First-principles data

With TPSS, we obtain for LiAuSn₂ in P3̄m1 (uniaxial strain ε = -1.5% along [0001]) an average volume per atom of 22 Å^3/atom.
With GGA-PBE, we obtain for cubic perovskite lanthanum ferrite (at a pressure of 7.5 GPa) (remark: doubtful: the k-mesh, or the interpolation on it, may be too coarse) an average volume per atom of 11 Å^3/atom. When LaFeO3 (Pnma) at ambient pressure is measured, the volume is 12.11 Å³/atom (diffraction).
Calculations on KGdIr₂Se₆ in P4/mmm ((001) biaxial strain, ε = -1.2%) with PET-OMat-S (machine-learned potential) yield an average volume per atom of 24 Å^3/atom.
Calculations on RbLiTa₂O₆ in Pmm2 (uniaxial strain ε = -1% along [100]) with PET-OMAD-S (machine-learned potential) yield an average volume per atom of 13 Å^3/atom.